formula & space group & system & measured & functional & remark & result \\
\hline
Sc6HfZrO12 & Pm & - & - & DFT-HSE06 & - & calculated E_g 0.00 eV \\
KAuTe2 & P4/mbm & - & - & revTPSS & doubtful & harmonic average of the effective mass of holes over crystal directions 1.244 m0 \\
AgGa2AsSe2 & No. 119 & Sn_{Ga}, 1 of 10 replaced & - & DFT-r2SCAN & - & a-axis lattice constant 4.038 Å; unit-cell edge length c 18.22 Å; mean dopant-site bond length (CN = 4) 2.708 Å; ΔV_atom/V_atom 2.176 % \\
In2SbBi (110) surface & No. 122 & 7.0 Å slab & - & PET-OMAD-S (machine-learned potential) & - & surface energy per unit area 0.37 J/m2 \\
Ag5Cu2 & No. 139 & - & - & r2SCAN+D3(BJ)-ATM & - & density of states N(E) averaged over approximately E_F ± 0.4 eV 0.268 states/eV per atom \\
SrZnO2 (10-10) surface & No. 152 & 11.4 Å slab & SrZnO2 (Pnma): band gap = 3.95 eV (nanostructure, optical absorption edge) & DFT-HSE06 & - & calculated E_g 3.41 eV \\
Sc8P3S4 & No. 12 & V_{S}[0] (site 2 of 3), 30 atoms per supercell, pure elements as reference & - & DFT-PBEsol & - & formation enthalpy 5.00 eV \\
CrPdP & P-62m & (10-10) surface, 16.4 Å film & - & HISS & doubtful: it includes the strain energy of another functional's geometry & surface energy per unit area 1.27 J/m2 \\
Co3PtNi2 (001) surface & No. 141 & 15.8 Å slab & - & DFT-r2SCAN & - & magnetization M 1.29 μB per atom \\
RhPt2Ni5 & No. 139 & - & - & DFT-PBEsol & - & magnetization M 0.50 μB per atom \\
La2Au4Al3Si & P-4m2 & - & - & HISS & - & density of states N(E) averaged over approximately E_F ± 0.4 eV 0.386 states/eV per atom \\
Ti3CoAl8 & No. 10 & V_{Al}[0] (site 4 of 5), 24 atoms per supercell & - & DFT (LDA) & - & density of states N(E) averaged over approximately E_F ± 0.4 eV 0.608 states/eV per atom \\
NaCl-type ScS & - & O_{S}, 1 of 16 replaced & - & DFT-r2SCAN & - & ΔE_sub -0.84 eV \\
CsCl-type FeAl & - & Cu_{Al}, 1 of 16 replaced & - & EV93 & doubtful & net spin magnetic moment per cell 10.94 μ_B \\
Ti2Nb5Mo (100) surface & No. 139 & 9.1 Å slab & - & DFT-PBEsol & - & surface energy per unit area 2.23 J/m2 \\
MnCoSi2 & No. 123 & - & - & SOGGA & - & density of states N(E) averaged over approximately E_F ± 0.4 eV 0.384 states/eV per atom \\